DFT results

With DFT (PBE), we obtain for Sc3FeSi3 [Pnma] a lattice parameter a of 11.64 Å, a cell length b of 3.995 Å and a c of 10.01 Å.
Calculations on perovskite yttrium chromite with PBE+U yield a lattice parameter a of 5.599 Å, a cell length b of 7.651 Å and a c of 5.306 Å. Experiment gives YCrO3 (Pnma) a = 5.244, b = 5.524, c = 7.536 Å (orthorhombic distorted perovskite, ceramic, 300 K, Pbnm setting, powder XRD, on the paper's own axes).
Calculations on ordered Hf0.2Ti0.8Se2 [P-3m1] with PBE+D3(BJ) yield a lattice parameter a of 3.534 Å, a c of 29.41 Å, a density ρ of 6.054 g/cc, a mean distance to the closest neighbouring atom of 2.568 Å, a shortest Hf–neighbor distance in the first coordination shell of 2.633 Å and a distance from hafnium to the furthest atom in its first coordination sphere of 2.633 Å.
With DFT (PBEsol), we obtain for ordered Ga0.5Al0.5Sb [P-4m2] a lattice parameter a of 4.349 Å, a c of 6.124 Å, a density ρ of 4.877 g/cc and a mean distance to the closest neighbouring atom of 2.657 Å.
With DFT (r2SCAN), we obtain for WN (tungsten mononitride) [P63mc] (biaxially strained by +1% in the (0001) plane) a lattice parameter a of 2.932 Å, a c of 6.397 Å, a density ρ of 13.79 g/cc, a mean distance to the closest neighbouring atom of 1.993 Å, a shortest W–neighbor distance in the first coordination shell of 1.993 Å and a distance from tungsten to the furthest atom in its first coordination sphere of 2.078 Å. In experiments on unstrained WN (hexagonal, P-6m2), the density is 15940 kg/m³.
Calculations on In3PSb2 [I4/mmm] (under an applied pressure of 3 GPa) with DFT (r2SCAN) yield a lattice parameter a of 4.124 Å, a c of 17.48 Å, a density ρ of 6.917 g/cc, a mean distance to the closest neighbouring atom of 2.795 Å, a shortest In–neighbor distance in the first coordination shell of 2.664 Å and a distance from indium to the furthest atom in its first coordination sphere of 3.119 Å.
With DFT (PBE), we obtain for ScMn6Ge6 [P6/mmm] (uniaxial [1-100] strain of +2%) a lattice parameter a of 5.195 Å, a c of 8.072 Å, a density ρ of 7.219 g/cc, a mean distance to the closest neighbouring atom of 2.538 Å, a shortest Ge–neighbor distance in the first coordination shell of 2.501 Å and a distance from germanium to the furthest atom in its first coordination sphere of 2.734 Å. When unstrained ScMn6Ge6 (P6/mmm) is measured, a = 5.161, c = 8.076 Å (diffraction).
With rev-vdW-DF2, we obtain for Sc2GeSb2Te7 [P-3m1] a lattice parameter a of 4.206 Å, a c of 24.05 Å, a density ρ of 5.857 g/cc and a mean distance to the closest neighbouring atom of 2.962 Å.
With DFT (PBEsol), we obtain for ordered Sn0.5Ge2.5N4 [Pm] a lattice parameter a of 8.101 Å, a cell length b of 3.137 Å, a c of 8.198 Å, a density ρ of 5.421 g/cc, a mean distance to the closest neighbouring atom of 1.850 Å and a cell angle beta (conventional cell) of 119.1 degrees.
With DFT (r2SCAN), we obtain for ordered Sc0.5Al0.5N [Cm] a lattice parameter a of 10.04 Å, a cell length b of 3.022 Å, a c of 8.683 Å, a density ρ of 4.191 g/cc, a mean distance to the closest neighbouring atom of 2.082 Å and a cell angle beta (conventional cell) of 115.5 degrees.
Calculations on Pd6GeSi2 [P-62m] with DFT (PBE) yield a lattice parameter a of 6.612 Å, a c of 3.520 Å, a density ρ of 9.561 g/cc and a mean distance to the closest neighbouring atom of 2.498 Å.
With DFT (PBE), we obtain for SrAl2HfO6 [P4/mmm] (under an applied pressure of 6 GPa) a lattice parameter a of 3.683 Å, a c of 7.380 Å, a density ρ of 6.901 g/cc, a mean distance to the closest neighbouring atom of 1.980 Å, a shortest Hf–neighbor distance in the first coordination shell of 2.442 Å and a distance from hafnium to the furthest atom in its first coordination sphere of 2.604 Å.